First-principles data

HSE06@PBE run on ZnK6Te4 [P63mc] finished: theoretical band gap = 2.3 eV
DFT (PBEsol) run on Ta2YLaO8 [C2], (100) biaxial strain, ε = -2.4% finished: theoretical band gap = 4.0 eV
HSEsol run on ZnMgO2 [Pmmn] finished: theoretical band gap = 3.8 eV [observed: ZnMgO2 (alloy, P63mc): band gap 4.5 eV (film)]
DFT (PBE) run on GaSc3YN5 [R3m] finished: theoretical band gap = 0.4 eV
HSE06@PBE run on rubidium hexafluorosilicate [Fm-3m], ε_[111] = +0.5%, uniaxial finished: theoretical band gap = 9.6 eV
DFT (PBEsol) run on CsKMnF4 [I4mm], on the lattice of RbKMnF4 (remark: doubtful) finished: theoretical band gap = 1.5 eV
HSE06@PBE run on NbTaLi2O6 [R-3] finished: theoretical band gap = 4.7 eV
PBE+SOC run on cubic cesium lead fluoride finished: theoretical band gap = 1.8 eV
WC run on Hg2AsI [R-3m] finished: theoretical band gap = 0.0 eV
DFT (PBE) run on Li18Ga5Si3 [P3m1] finished: theoretical band gap = 0.0 eV
RPBE run on Zr2HfSiO8 [P2/m], in the unit cell of HfZr2TiO8 finished: theoretical band gap = 1.8 eV
r2SCAN+rVV10 run on WNbS2Te2 [P-6m2], strained +2.25% in shear between [11-20] and [0001] finished: theoretical band gap = 0.0 eV
GW (G0W0 from PBE) run on ZnRbCO3F [P-6m2] finished: theoretical band gap = 3.0 eV
DFT (PBE) run on Al3Ir2Ti [P-3m1] finished: theoretical band gap = 0.0 eV
HSE06@PBE run on PbMgO2, two-dimensional crystal finished: theoretical band gap = 3.1 eV
r2SCAN+rVV10 run on Ge2C3 [R3m], -1.5% biaxial strain in the (0001) plane finished: theoretical band gap = 0.0 eV
HSE06+D4 run on AlGaIn2O6 [Cm], (001) biaxial strain, ε = +1% finished: theoretical band gap = 3.0 eV
HSE06@PBE run on KMgP [P4/nmm], -4.5% biaxial strain in the (110) plane, other dimensions held finished: theoretical band gap = 2.8 eV
HSE06@PBE run on Mo2SeTe3, two-dimensional crystal finished: theoretical band gap = 1.6 eV
DFT (PBEsol) run on TiCdCl6, two-dimensional crystal, +0.8% in-plane biaxial strain finished: theoretical band gap = 2.0 eV
DFT (PBE) run on SnSi5C6 [P3m1], -1.5% biaxial strain in the (0001) plane finished: theoretical band gap = 0.6 eV
DFT (PBE) run on löllingite-type ruthenium diarsenide finished: theoretical band gap = 0.4 eV [observed: band gap 0.69 eV (powder, temperature-dependent resistivity)]
DFT (PBEsol) run on AlIn3P4 [P3m1] finished: theoretical band gap = 1.0 eV [observed: AlIn3P4 (alloy, P63mc): band gap 2.05 eV (nanostructure, 300 K, cathodoluminescence)]
rev-vdW-DF2 run on Os2CsO6 [Fd-3m], at a pressure of 12 GPa finished: theoretical band gap = 0.0 eV [observed: Os2CsO6 (β-pyrochlore, Fd-3m) at ambient pressure: band gap 0 eV (a metal, no gap)]